Zr$_{2}$PdBi$_{3}$ in P-4m2, #115
functional: PET-MAD-S 1.6 (machine-learned potential)
mean atomic volume: 24 Å³ per atom

ZnTaNO$_{2}$ in I4/mcm, #140
functional: mBEEF
mean atomic volume: 11 Å³ per atom

magnesium metasilicate (MgSiO$_{3}$) in Ibam, #72
functional: HSE06
mean atomic volume: 14 Å³ per atom
lab value: MgSiO3 (Pbca): volume 10.41 Å³/atom (diffraction)

CH$_{2}$N$_{4}$ in P1, #1, at 4 GPa
functional: r2SCAN+D3(BJ)
mean atomic volume: 9 Å³ per atom

HfNb$_{4}$ in C2/m, #12
functional: r2SCAN
mean atomic volume: 19 Å³ per atom

TaPtSe$_{3}$Te in Cm, #8
functional: SCAN+rVV10
mean atomic volume: 24 Å³ per atom

TiMo$_{2}$SiC$_{4}$ in P3m1, #156
functional: optB86b-vdW
mean atomic volume: 12 Å³ per atom

Rb$_{2}$Sr$_{2}$AsSb in P4mm, #99
functional: r2SCAN
mean atomic volume: 43 Å³ per atom

WMo$_{2}$STe$_{4}$Se in Cm, #8
functional: BEEF-vdW
mean atomic volume: 26 Å³ per atom

quartz-type germanium(IV) oxide, +1.6% uniaxial strain along [1-100]
functional: PBEsol
mean atomic volume: 14 Å³ per atom
lab value: unstrained GeO2 (P3221): volume 13.53 Å³/atom (diffraction)

InScY4Sb6 in Cm
functional: r2SCAN
mean atomic volume: 36 Å³ per atom

Hf$_{3}$ZrO$_{8}$ in P1, #1
functional: PBEsol
mean atomic volume: 11 Å³ per atom

AlHf$_{4}$N$_{4}$ in I4/m, #87, at 8 GPa
functional: MACE-MPA-0 (machine-learned potential)
mean atomic volume: 12 Å³ per atom

SnZrCl$_{6}$ in R-3, #148
functional: r2SCAN
mean atomic volume: 28 Å³ per atom

Sr$_{2}$PtH$_{4}$ in I4/mmm, #139, -2% biaxial strain in the (001) plane
functional: PBEsol
mean atomic volume: 14 Å³ per atom

ZnSiN2 in I-42d, at 5 GPa
functional: PBEsol
mean atomic volume: 10 Å³ per atom

LiScRhSb in F-43m
functional: PBEsol
mean atomic volume: 16 Å³ per atom

zinc tin trioxide (ZnSnO$_{3}$) in Amm2, #38
functional: MS1
mean atomic volume: 17 Å³ per atom

HfIrCu in Cmcm, #63
functional: HSE12+SOC
mean atomic volume: 16 Å³ per atom

SrAs$_{2}$S$_{4}$ in P1, #1
functional: PBEsol
mean atomic volume: 25 Å³ per atom

Ti$_{3}$MoRu$_{2}$ in Cmmm, #65
functional: PBEsol
mean atomic volume: 14 Å³ per atom

Ca$_{2}$MgPd$_{2}$ in C2/m, #12
functional: r2SCAN
mean atomic volume: 23 Å³ per atom

stannic sulfide (SnS$_{2}$) in Fd-3m, #227
functional: r2SCAN
mean atomic volume: 24 Å³ per atom

PtPd in I4$_{1}$/amd, #141
functional: r2SCAN
mean atomic volume: 15 Å³ per atom